DFT results

At the r²SCAN level, Ru4NiAl5 (C2/m) (+1.5% uniaxial strain along [010]) shows a volume per atom of 13.1 Å^3/atom. At the PET-OMAD-S (machine-learned potential) level, InGaPSb (Pmmm) shows a volume per atom of 21.1 Å^3/atom. According to r²SCAN, ScSb2 (P4/nmm) has a volume per atom of 24.9 Å^3/atom. According to r²SCAN, TiNb15 (Pm-3m) (+2.4% biaxial strain parallel to (110)) has a volume per atom of 18.1 Å^3/atom. According to r²SCAN, LiLa2RuO6 (P2_1/c) has a volume per atom of 12.3 Å^3/atom. Experiment gives it a volume of 12.20 Å³/atom (diffraction). According to HSE03, TaSiGe (P3_112) (-0.8% uniaxial strain parallel to [0001]) has a volume per atom of 15.1 Å^3/atom. According to r²SCAN+rVV10, HfNbTe4 (P-3m1) has a volume per atom of 28.8 Å^3/atom. At the r²SCAN+D3(BJ) level, C10H10Br2N2 (P-1) shows a volume per atom of 11.6 Å^3/atom.